First-principles data

- L12 UAl3: HSEsol volume 19.4 Å^3/atom [lab value: volume 19.23 Å³/atom (diffraction)]
- cubic YRh2 (space group Fd-3m): r²SCAN E_form -0.77 eV atom⁻¹ [lab value: formation enthalpy -196 kJ/mol (by direct-synthesis calorimetry)]
- ferroelectric LiNbO3 (space group R3c): optB88-vdW computed band gap 3.48 eV [lab value: band gap 4.19 eV (ultraviolet reflectivity)]
- rock-salt TiN (space group Fm-3m): HSE E_form -1.83 eV atom⁻¹ [lab value: formation enthalpy -337.9 kJ/mol (B1, 298.15 K)]
- orthorhombic Be2(BO3)(OH) (space group Pbca): PBE+D3 E_form -2.36 eV atom⁻¹
- half-Heusler LiCdP (space group F-43m): MS2 volume 18.6 Å^3/atom
- YAlO3 (space group Pnma): HSE a 5.328 angstrom, cell parameter along the b axis 7.360 angstrom, lattice constant c 5.166 angstrom [lab value: a = 3.68 Å (perovskite, pseudocubic one-formula cell, on the paper's own axes)]
- monoclinic La2Ti2O7: r2SCAN+rVV10 E_form -3.70 eV atom⁻¹
- defect chalcopyrite ZnIn2Te4: HSE06+D3 E_form -0.43 eV atom⁻¹
- Ni3Sn-type LaAl3: rev-vdW-DF2 volume 22.1 Å^3/atom
- Nb2CAs MAX phase (space group P63/mmc): DFT-LDA volume 13.8 Å^3/atom
- orthorhombic Cs2ZnGe3Se8 (space group P212121): r²SCAN volume 31.8 Å^3/atom [lab value: volume 30.14 Å³/atom (293 K, diffraction)]
- trigonal Cs2HfF6 (space group P-3m1): PBE0 (remark: the highest polar mode's) zone-center TO phonon frequency 465 cm^-1
- hexagonal ReB4 (space group P63/mmc): B3LYP compression modulus 311 GPa
- monoclinic Cu2GeS3: revPBE+D3 elastic tensor component C33 141 GPa, elastic tensor component C44 27.0 GPa, elastic tensor component C66 38.2 GPa
- tetragonal MnSn2 (space group I4/mcm): optB86b-vdW (remark: in its own antiferromagnetic order) magnetization M 0.00 μ_B/atom
- skutterudite PrRu4P12: PBE0 volume 15.2 Å^3/atom
- C15 HfV2 (space group Fd-3m): r2SCAN+rVV10, corrected for spin-orbit coupling E_form 0.03 eV atom⁻¹
- orthoferrite TbFeO3: BLYP E_form -2.52 eV atom⁻¹ [lab value: formation enthalpy -1384 kJ/mol, or -2.869 eV/atom (compiled experimental thermochemistry)]
- cubic Sr(NO3)2 (space group Pa-3): HSE06+D3 ε_s 5.8 [lab value: static permittivity 5.33 (292 K, at 200 kHz)]
- Lu2O3 (space group Ia-3): HSE a 10.392 angstrom [lab value: a = 10.391 Å]
- β-Nb3Br8: DFT-LDA magnetization M 0.00 μ_B/atom
- orthorhombic Dy4GaSbS9 (space group Aea2): AM05 volume 21.2 Å^3/atom [lab value: volume 21.73 Å³/atom (293 K, diffraction)]
- tetragonal HfAg (space group P4/nmm): optB86b-vdW a 3.412 angstrom, lattice constant c 6.567 angstrom